- RuCoAl2 (P4/mmm, no. 123): SevenNet-0 (machine-learned potential) elastic stiffness constant C44 72.98 GPa, Hill-averaged Poisson ratio 0.369, aggregate compressional wave velocity V_P 6.194 km/s, transverse elastic wave velocity in the polycrystal 2.823 km/s, Debye characteristic temperature from elastic data 406.2 K
- Ta3VSe10 (Cm): PBEsol mass per unit volume 5.833 g cm⁻³, mean nearest-neighbour (NN) spacing 2.394 Å, length of lattice vector a 12.30 Å, cell parameter along the b axis 6.589 Å, unit-cell parameter c 10.94 Å, interaxial angle β in the conventional cell 117.3 deg
- HfTiN2 (P4/mmm): r2SCAN density of states within about 0.2 eV of the Fermi energy 0.397 states/eV per atom, ⟨v_F⟩ 7.606 10⁵ m/s
- ordered Zr0.5Hf0.5Si2 (C2/m, no. 12): r2SCAN V/N 16 Å³/atom
- HfZrTaSe6, free-standing 2D crystal, -0.75% in-plane biaxial strain: PBEsol mean nearest-neighbour (NN) spacing 2.612 Å, thickness between the outermost atoms 3.280 Å, smallest first-neighbour distance of tantalum 2.579 Å, maximum first-shell Ta–neighbour separation r_max 2.595 Å
- ordered Ge0.375Si0.625 (Cmm2, no. 35), at p = 4 GPa: HSE06 computed band-gap energy 0.9 eV
- Mo3WS4Se4, free-standing 2D crystal: MS2 (remark: doubtful) ionization potential (IP) 5.3 eV
- Na2Mn2AsBi (P4mm, no. 99): r2SCAN net magnetic moment μ 1.4 μ_B/atom
- SbNb2PO10 (Pm): PBE computed band-gap energy 0.3 eV
- TiMoS2Se2 (P3m1), +1% uniaxial strain along [11-20]: PBE+D3(BJ) V/N 19 Å³/atom
- Pb4CdSeTe4 (R3m, no. 160): PET-OMat-S (machine-learned potential) wavenumber of the lowest-lying optical phonon at the Brillouin zone centre (negative if imaginary) 17.39 cm-1
- Mg4SnSiO8 (P3m1, no. 156), at the lattice parameters of Mg4GeSiO8: PBEsol mean nearest-neighbour (NN) spacing 1.843 Å, average distance from the Sn site to its 4 nearest neighbors 1.945 Å
- tetragonal perovskite BaTiO3: SevenNet-0 (machine-learned potential) V/N 14 Å³/atom [measured: volume 12.86 Å³/atom (diffraction)]
- InGaSSe, sheet: r2SCAN computed minimum direct band gap 2.542 eV
- PbSi6C7 (R3m, no. 160), -0.5% (0001) biaxial strain: PBEsol density of states within about 0.4 eV of the Fermi energy 0.039 states/eV per atom, strain energy per atom 0.930 meV per atom, half-trace of the in-plane stress tensor (compression negative) -2.551 GPa
- Cd5SSe4 (R3m), +3% biaxial strain in the (001) plane, other dimensions held: PBE average electron effective mass 0.06 m0